FeBiO₄ (iron bismuth oxide) (I4₁md, tetragonal); SCAN+rVV10 (remark: doubtful: it includes the strain energy of another functional's geometry); formation enthalpy -1.19 eV per atom
ScO2 (C2/m), -2.4% biaxial strain in the (001) plane; HSE06; distance from oxygen to the furthest atom in its first coordination sphere 2.171 Å; out-of-plane strain ε⊥ for the (001) orientation 2.370 %
Cr₆WSi (chromium tungsten silicide) (Pm3̄, cubic); PBEsol; lowest zone-centre optic mode frequency (negative when imaginary) 143.8 cm^-1
HfPdSb (hafnium palladium antimonide) (P6̄2m, hexagonal), biaxially strained by +1% in the (0001) plane; HSEsol; density of states within about 0.2 eV of the Fermi energy 0.640 states/eV per atom
SiO2 (P6222), +2.4% uniaxial strain along [0001], other dimensions held; LMBJ; calculated direct gap Eg,dir 8.892 eV [expt.: unstrained SiO2 (P42/mnm): optical gap = 8.75 eV (single crystal, 290 K, optical absorption threshold)]
Pd₃Co₄Ni intermetallic (Pm, monoclinic); r2SCAN; magnetic moment per atom 1.19 μ_B/atom
ZrCo₆Si₆ (zirconium cobalt silicide) (P6/mmm, hexagonal), strained +1.12% in shear between [11̄00] and [0001]; MACE-MPA-0 (machine-learned potential); E_strain 0.426 meV/atom; shear stress 1.015 GPa
Cr₃Ge (chromium germanide) (Fm3̄m, cubic); PBEsol (remark: doubtful); calculated density 7.963 g/cm^3; average nearest-neighbor distance ⟨dNN⟩ 2.492 Å; a 5.756 Å; average Cr-site bond length (8 nearest neighbors) 2.492 Å [expt.: Cr3Ge (cubic, Pm-3n): density = 7.28 g/cm³]
Co₃Ni₂Cu₂ intermetallic (R3m, rhombohedral), under 9 GPa pressure; r2SCAN; magnetic moment per atom 0.95 μ_B/atom
BaS₄Se₂Ta₂ (Cm, monoclinic), under 2 GPa pressure; GW (G0W0 from PBEsol); calculated direct gap Eg,dir 1.951 eV
MnCr₆Al₆ intermetallic (Immm, orthorhombic), with the lattice vectors of MnCr₆Ga₆; PBEsol; density of states within about 0.4 eV of the Fermi energy 0.825 states/eV per atom; largest atomic spin magnetic moment 3.279 μ_B
Fe₃Co₄Ni₃ intermetallic (P3m1, trigonal); r2SCAN; calculated density 8.710 g/cm^3; average nearest-neighbor distance ⟨dNN⟩ 2.466 Å; a 2.488 Å; c 20.61 Å; average Ni-site bond length (12 nearest neighbors) 2.485 Å
MoTiGaC (molybdenum titanium gallium carbide) (P3̄m1, trigonal); PET-OMat-S (machine-learned potential); formation enthalpy -0.49 eV per atom
TaCo4Cu (F-43m), +1.5% biaxial strain in the (001) plane; PBEsol+DMFT; largest lasting magnetic moment of any d shell in the paramagnetic regime 0.379 μ_B; maximum equal-time d-shell moment 1.476 μ_B; quasiparticle mass renormalisation 1.649
Cd₇MgS₇Se (R3m, rhombohedral); SevenNet-l3i5 (machine-learned potential) (remark: without LO-TO splitting); highest Γ-point phonon frequency 333 cm^-1
InSSc₃Te₅ (Cm, monoclinic); optB88-vdW (remark: doubtful: the gap is so narrow that the bands may be crossed or inverted); calculated band-gap energy 0.14 eV
V₂IrNi₂Si₄ (vanadium iridium nickel silicide) (P3m1, trigonal), uniaxially strained by +1% along [0001]; PBEsol+DMFT; largest lasting magnetic moment of any d shell in the paramagnetic regime 0.788 μ_B; maximum equal-time d-shell moment 2.092 μ_B; quasiparticle mass renormalisation 1.584
IrBiTe (iridium bismuth telluride) (Pmn2₁, orthorhombic); r2SCAN; calculated density 11.88 g/cm^3; average nearest-neighbor distance ⟨dNN⟩ 2.674 Å; a 4.133 Å; length of lattice vector b 5.454 Å; c 6.556 Å; average Bi-site bond length (4 nearest neighbors) 2.796 Å [expt.: IrBiTe (pyrite-type derivative): density = 12.79 g/cm³ (298 K, X-ray density)]
Al₂B₂P₃Sb (Cm, monoclinic); r2SCAN; calculated band-gap energy 0.68 eV
NaScSe₂ (sodium scandium selenide) (P3m1, trigonal); PET-OMat-S (machine-learned potential); V/N 25.9 Å³ per atom
Cs5CuO2Te (P4/mmm); SevenNet-0 (machine-learned potential); bulk modulus 17 GPa
ZrV₂N (zirconium vanadium nitride) (P4/nmm, tetragonal); r2SCAN; formation enthalpy -0.97 eV per atom
Li₂TiI₆ (lithium titanium iodide) (P3̄1m, trigonal); CAM-B3LYP; calculated direct gap Eg,dir 4.583 eV
Ta₃Mn₈Zn intermetallic (P3m1, trigonal); GAM (remark: doubtful: it includes the strain energy of another functional's geometry); formation enthalpy 0.18 eV per atom
Ca₂Zr₃O₈ (calcium zirconium oxide) (C2/m, monoclinic); r2SCAN; V/N 14.4 Å³ per atom
TaRuCu₃Pt intermetallic (Cm, monoclinic), ordering with Cm symmetry, 42% of pairs unlike; MS-PBEl; density of states within about 0.4 eV of the Fermi energy 0.696 states/eV per atom
Li₂MgSnS₄ (lithium magnesium tin sulfide) (Pc, monoclinic); r2SCAN; calculated band-gap energy 3.08 eV
B4NAsSb2 (Amm2); MACE-MPA-0 (machine-learned potential) (remark: without LO-TO splitting); highest Γ-point phonon frequency 638 cm^-1
Al₂GeS (I4̄2d, tetragonal), under 6 GPa pressure; r2SCAN; electron effective mass m* 0.29 mₑ
Ti4Co3 (R-3); PBEsol; calculated band-gap energy 0.00 eV
CuFSrTe (P4/nmm, tetragonal); mBEEF; V/N 21.0 Å³ per atom
SrTaH₇ (strontium tantalum hydride) (P2₁/m, monoclinic), under 3 GPa pressure; PET-OMat-S (machine-learned potential); V/N 9.3 Å³ per atom